DFT results

Task: estimate the MACE-MPA-0 (machine-learned potential) result for InGa3Al2As2Sb4 (P1) (+2% uniaxial strain along [010]).
Answer: volume 28.9 Å³/atom

Q: What does GGA-PBEsol give for CdAs2 (I4122) (-1% biaxial strain in the (110) plane)?
A: The volume is 24.3 Å³/atom.

Task: estimate the GGA-PBEsol result for BaZnGa2 (Cmcm).
Answer: volume 23.2 Å³/atom

Q: What does GGA-PBEsol give for Mn3PtPd2 (P4/mmm) (remark: not the ground state)?
A: The volume is 14.4 Å³/atom.

Task: estimate the GGA-PBEsol result for bilayer nickelate La-326 (under 2 GPa).
Answer: volume 13.2 Å³/atom
In experiments on La3Ni2O6 (I4/mmm) at ambient pressure, the volume is 13.83 Å³/atom (298 K, diffraction).

Task: estimate the r²SCAN result for CsIn2P (I4_1/amd).
Answer: volume 46.9 Å³/atom

Task: estimate the GGA-PBEsol result for Cs2AuBi (Cmcm) (+3% biaxial strain in the (100) plane).
Answer: volume 44.4 Å³/atom

Q: What does PET-MAD-S 1.6 (machine-learned potential) give for In4SnC2Te (P-6m2)?
A: The volume is 20.1 Å³/atom.

Q: What does OFR2 give for TiIn7 (Fm-3m)?
A: The volume is 23.0 Å³/atom.

Q: What does MACE-MPA-0 (machine-learned potential) give for Ba3RuO6 (C2/m)?
A: The volume is 17.4 Å³/atom.

Q: What does GGA-PBEsol give for LuCuCoP2 (I-4m2)?
A: The volume is 13.5 Å³/atom.

Task: estimate the PET-OMAD-S (machine-learned potential) result for SnGePb4 (Cm).
Answer: volume 36.9 Å³/atom